DFT results

Task: estimate the r²SCAN result for a neutral Hf vacancy (12-fold site) in Hf5Se4 (space group I4/m) (27-atom cell).
Answer: mean outward shift of the defect site's first shell of neighbours -0.059 Å and largest shift of a host atom 0.099 Å

Q: What does HSE06 give for a neutral N vacancy defect in orthorhombic Ga$_{3}$NAs$_{2}$ (space group C222$_{1}$) (24 atoms per supercell, pure elements as reference) (remark: doubtful: it includes the strain energy of another functional's geometry)?
A: The defect formation energy is 2.18 eV.

Q: What does PBEsol give for tetragonal PdNiCu (space group I4mm)?
A: The lattice constant a is 2.651 Å and the lattice constant c is 10.38 Å.

Task: estimate the HSE06 result for a (110)-oriented monoclinic Sr$_{2}$V$_{2}$O$_{7}$ surface (space group C2/m) (film thickness 11.8 Å).
Answer: calculated smallest direct gap 5.134 eV
Experimentally, bulk Sr2V2O7 (P-1) has a band gap of 2.97 eV (powder, UV-visible absorption edge).

Task: estimate the HSE06 result for the (100) surface of TiAgIn (space group C2/m) (21.4 Å film) (remark: doubtful: it includes the strain energy of another functional's geometry).
Answer: surface energy 1.14 J/m2

Q: What does PBEsol give for a neutral Ni vacancy defect (next to 4 Fe, 4 Mn and 4 Ni) in tetragonal Mn$_{2}$Fe$_{3}$Ni$_{3}$ (space group P4mm) (supercell size: 32 atoms) (remark: doubtful: a reported test of magnetic order or of stability may not show what is said of it)?
A: The net spin moment of the cell is 4.642 μB and the largest spin moment on one atom is 2.863 μB.

Task: estimate the SOGGA result for a (100)-oriented tetragonal Nb$_{8}$Au surface (space group I4/mmm) (film thickness 14.5 Å) (remark: doubtful: it includes the strain energy of another functional's geometry).
Answer: surface energy 3.19 J/m2

Task: estimate the PBEsol result for tetragonal BaCrS$_{2}$ (space group P4/nmm).
Answer: lattice constant a 4.533 Å, lattice constant c 8.934 Å, density 4.585 g/cm³, mean distance to the nearest neighbour 2.540 Å and shortest distance between two atoms 2.348 Å

Task: estimate the r²SCAN result for orthorhombic MgAuO$_{2}$ (space group Cmmm) (remark: doubtful: two programs disagree under PBEsol).
Answer: energy of formation -1.55 eV/atom

Q: What does r²SCAN-L give for Ti substituting for I in CsIO3 (space group Pmn21) (1 in 6)?
A: The net spin moment of the cell is 1 μB and the largest spin moment on one atom is 0.484 μB.

Task: estimate the HSE06 result for a (110)-oriented orthorhombic Au$_{8}$Ag$_{3}$Ga$_{2}$ surface (space group Cmmm) (film thickness 20.9 Å).
Answer: work function 4.56 eV

Q: What does r²SCAN+SOC give for a neutral Ti vacancy defect (3-fold site) in rhombohedral Ti$_{3}$Ta$_{2}$Al$_{2}$C$_{3}$ (space group R$\bar{3}$m) (40 atoms per supercell, pure elements as reference)?
A: The defect formation energy is 6.17 eV.

Task: estimate the MACE-MPA-0 (machine-learned potential) result for a (100)-oriented tetragonal BaMg$_{2}$AgGa surface (space group I4mm) (film thickness 7.0 Å).
Answer: surface energy 0.63 J/m2

Q: What does HSE06 give for Cr replacing Sn in tetragonal Sr$_{2}$SnO$_{4}$ (space group P4$_{2}$/ncm) (on 1 of 4 sublattice sites)?
A: The calculated gap between filled and empty levels is 2.562 eV, the net spin moment of the cell is 2 μB and the largest spin moment on one atom is 1.798 μB.

Task: estimate the r²SCAN+D3(BJ)-ATM result for a (101)-oriented tetragonal MgB$_{2}$S$_{4}$ surface (space group I4/m) (film thickness 12.3 Å).
Answer: calculated band gap 2.82 eV

Task: estimate the PBEsol result for a neutral O vacancy defect (4-fold site) in tetragonal Hf$_{3}$ZrO$_{8}$ (space group P$\bar{4}$2m) (24 atoms per supercell, pure elements as reference).
Answer: defect formation energy 6.17 eV

Task: estimate the r²SCAN result for Bi replacing Si (next to 1 Ge, 4 Si and 5 W) in orthorhombic W$_{3}$GeSi$_{5}$ (space group Fmm2) (on 1 of 15 sublattice sites).
Answer: substitution energy 4.44 eV

Task: estimate the PBEsol result for Li replacing Cu in rhombohedral Ca$_{2}$Pt$_{3}$Cu (space group R$\bar{3}$m) (on 1 of 4 sublattice sites).
Answer: density of states within about 0.4 eV of the Fermi level 0.484 states/eV per atom

Q: What does PBEsol give for cubic Ta$_{4}$Co$_{7}$RuAl$_{4}$ (space group P$\bar{4}$3m)?
A: The density of states within about 0.4 eV of the Fermi level is 0.618 states/eV per atom, the spin polarisation near the Fermi level is 3.92 %, the largest spin moment on one atom is 0.912 μB and the energy of mixing from TaCo2Al and TaRu2Al in the Fm-3m structure is 24.12 meV/atom.

Task: estimate the r²SCAN result for Lu substituting for Ba in Ba3NiO4 (space group R-3c) (1 in 12).
Answer: net spin moment of the cell 7 μB and largest spin moment on one atom 1.398 μB

Q: What does PBEsol give for monoclinic TaNb$_{3}$N$_{5}$ (space group Cm)?
A: The energy of formation is -1.28 eV/atom.

Q: What does PET-OMAD-S (machine-learned potential) give for Sn substituting for Ta (site 1 of 2) in Zr2Ta2MoC5 (space group Cm) (1 in 6)?
A: The substitution energy is 5.32 eV.

Task: estimate the r²SCAN result for Ca replacing Sr in orthorhombic SrY$_{2}$O$_{4}$ (space group Cmcm) (on 1 of 4 sublattice sites).
Answer: lattice constant a 3.350 Å, lattice constant b 11.11 Å, lattice constant c 11.04 Å, mean distance from the doped site to its 6 nearest neighbours 2.529 Å and change in volume per atom -1.230 %

Task: estimate the r²SCAN result for a neutral Sr vacancy in SrNiCu2 (space group R3m) (32-atom cell).
Answer: density of states within about 0.4 eV of the Fermi level 0.491 states/eV per atom

Task: estimate the MACE-MPA-0 (machine-learned potential) result for Fe5Ga (space group C2/m).
Answer: bulk modulus 181 GPa

Task: estimate the r²SCAN result for Nb2Ir9Rh (space group P4/mmm).
Answer: density of states within about 0.4 eV of the Fermi level 0.755 states/eV per atom

Task: estimate the LDA result for a (010)-oriented monoclinic SnTaNbO$_{6}$ surface (space group Cm) (film thickness 7.7 Å).
Answer: calculated smallest direct gap 2.693 eV

Task: estimate the PBEsol result for monoclinic Cu$_{2}$C$_{2}$N$_{2}$SeS (space group Pm) (remark: doubtful).
Answer: mean electron mass 1.71 m_e

Q: What does HSE06 give for a neutral Mg vacancy defect in orthorhombic MgPtPdAg (space group Pmmm) (supercell size: 32 atoms)?
A: The density of states within about 0.4 eV of the Fermi level is 0.307 states/eV per atom.

Q: What does LDA give for a (11$\bar{2}$0)-oriented hexagonal KYO$_{2}$ surface (space group P6$_{3}$/mmc) (film thickness 6.9 Å) (remark: doubtful: it includes the strain energy of another functional's geometry)?
A: The surface energy is 1.20 J/m2.

Task: estimate the r²SCAN result for B substituting for C in Hf4AuC2S (space group P-6m2) (1 in 8).
Answer: substitution energy 0.78 eV

Q: What does GW (G0W0 from r²SCAN) give for monoclinic Bi$_{2}$S$_{3}$O$_{12}$ (space group C2/c)?
A: The calculated widest gap near the Fermi level is 6.838 eV and the calculated gap between filled and empty levels is 6.838 eV.